PdAu4 (C2/m), -3% biaxial strain in the (010) plane by PBEsol → maximum first-shell bond length around palladium 3.065 Å, ε_zz (z normal to the (010) plane) 5.495 %
Os2 Si2 Th1 (I4/mmm) by PBEsol → atomic volume 17.1 Å3/atom
Ba1 O6 Pb1 Sn2 (I4̄2m) by PBE → atomic volume 14.4 Å3/atom
O6 Sr2 Ti1 Zr1 (I4/m), -0.75% isotropic strain within the (001) plane by rigid-ion Morse (force field) → atomic volume 13.0 Å3/atom
CdI2-type magnesium diiodide (P3̄m1), +1.2% isotropic strain within the (0001) plane by PBE+D3(BJ) → conduction-band effective mass 0.48 mₑ
CsMnI3 (P63/mmc) by PBEsol → largest atomic spin magnetic moment 4.318 μ_B [measured: ordered moment 3.7 μB (powder, for Mn, neutron diffraction)]
InBP2 (P-4m2), +2% biaxial strain in the (001) plane by SevenNet-0 (machine-learned potential) → atomic volume 17.9 Å3/atom
Ge1 Lu1 Pd1 (P6₃mc) by PBEsol → density of electronic states g(E) within roughly 0.2 eV on either side of the Fermi level 0.688 states/eV per atom
Al1 Ga4 In3 P8 (R3m) by MACE-MPA-0 (machine-learned potential) → formation energy from the elements -0.35 eV per atom
Mo1 O6 Te1 (P4/mmm) by PBE → unit-cell parameter a 5.373 Å, unit-cell parameter c 3.801 Å, density ρ 4.835 g/cm^3, ⟨d_NN⟩ 1.898 Å, shortest Mo–neighbor distance in the first coordination shell 1.896 Å, maximum first-shell bond length around molybdenum 1.900 Å
ordered W₀.₇₅Mo₀.₂₅O₃ (Amm2), +2.4% [010] uniaxial strain by r2SCAN → atomic volume 14.1 Å3/atom
CuPt-ordered In₀.₅Ga₀.₅As (R3m), +3% isotropic strain within the (0001) plane by PET-OMat-S (machine-learned potential) (remark: without LO-TO splitting) → highest Γ-point phonon frequency 227 cm^-1
CuZr2 (I4/mmm) by EAM (force field) (remark: doubtful: it relaxed to a cell whose proportions differ from the given one's by over 8%; without LO-TO splitting) → highest Γ-point phonon frequency 219 cm^-1
HfSn2 (P6222), +2.4% biaxial strain in the (0001) plane, other dimensions held by PBEsol → density of electronic states g(E) within roughly 0.2 eV on either side of the Fermi level 0.434 states/eV per atom, mean in-plane stress (negative in compression) 5.200 GPa
Al1 Ga2 P2 Sb1 (P3m1) by r2SCAN → atomic volume 23.0 Å3/atom
ordered GaP₀.₆As₀.₄ (I4̄m2), at the lattice parameters of In₅P₃As₂ by rVV10 → theoretical energy band gap 0.00 eV [measured: unstrained GaP0.6As0.4 (alloy, F-43m): band gap 2.1 eV (300 K)]
CrI₃ (chromic iodide), 2D sheet, ε_biax = +3% in plane by PBE → largest atomic spin magnetic moment 3.227 μ_B
TiSiO₄ (titanium orthosilicate) (I4₁md) by LDA → formation energy from the elements -3.35 eV per atom
In4 La3 Li1 (I4mm) by SevenNet-0 (machine-learned potential) → atomic volume 29.1 Å3/atom
wurtzite ZnO (P63mc) by LDA → atomic volume 11.5 Å3/atom [measured: volume 11.90 Å³/atom (293 K, diffraction)]
Ag1 La1 O2 (R3̄m), +1% [0001] uniaxial strain by PBEsol → theoretical energy band gap 2.93 eV
C5 Hf1 Nb2 Ta2 (R3̄m) by PET-MAD-S 1.6 (machine-learned potential) → atomic volume 11.4 Å3/atom
In1 Na1 Se1 (P4/mmm) by PBE → atomic volume 31.7 Å3/atom
Ag1 Bi1 Cl4, 2D sheet, +1% uniaxial strain along the shortest lattice vector by PBEsol → theoretical energy band gap 1.58 eV